DFT results

scheelite zirconium germanate (001), 10.5 Å thick by DFT-PBEsol => ionization energy 7.53 eV
GaAl₅N₆ (No. 157), C incorporated on the N sublattice (site 1 of 3), sublattice concentration 1/18 by DFT-PBE => net spin moment of the cell 0.999 μB, largest spin moment on one atom 0.282 μB
FePtNi (No. 156) by EAM (force field) => bulk modulus 170 GPa
SnGe₄SeTe₄ (112̄0) (No. 160), 8.4 Å thick by DFT-PBEsol => surface energy 0.34 J/m²
PbCdSSe (112̄0) (No. 160), 4.0 Å thick by DFT-PBEsol => electron affinity 3.44 eV
In5BN6 (P31m), Sn substituting for In (site 2 of 2), 1 in 15 by DFT (LDA) => substitution energy 0.61 eV
indium monotelluride (InTe), 2D form by hybrid DFT (HSE06) => calculated band gap 2.04 eV
baddeleyite (zirconia), neutral vacancy on the O sublattice (3-fold site), supercell size: 24 atoms, chemical potential limit: O-rich by DFT-PBE => formation energy 6.08 eV
Al2AsSb (R3m), (11-20) surface, 12.7 Å film by DFT-PBE => electron affinity 4.20 eV
ordered NiGe₀.₅Si₀.₅ (010) (No. 11), 5.1 Å thick by DFT-PBE => surface energy 1.53 J/m²
tin dioxide (SnO₂) (No. 154), (0001) surface plane, 10.4 Å thick by hybrid DFT (HSE06) => electron affinity 5.20 eV; vs experimental value: SnO2 (P42/mnm): electron affinity 4.45 eV
Zr2Rh (I4/mcm), (101) surface, 6.3 Å film by DFT (r2SCAN) => surface energy 1.85 J/m²
YScSi2O7 (C2), N substituting for O (site 4 of 4), 14.3% N by DFT-PBEsol => net spin moment of the cell 1 μB
α-molybdenum diboride (No. 191) by PET-OMAD-S (machine-learned potential) => volume 8.6 Å³ per atom; vs experimental value: volume 8.14 Å³/atom (diffraction)
2H-molybdenum disulfide, neutral H interstitial defect, (0001) biaxial strain ε = +2.4%, 24-atom cell, Mo-rich limit by PET-OMat-S (machine-learned potential) (remark: doubtful: it includes the strain energy of another functional's geometry) => formation energy 0.88 eV
InAlPSb (No. 156) by PET-OMat-S (machine-learned potential) (remark: without LO-TO splitting) => highest zone-center phonon 325 cm⁻¹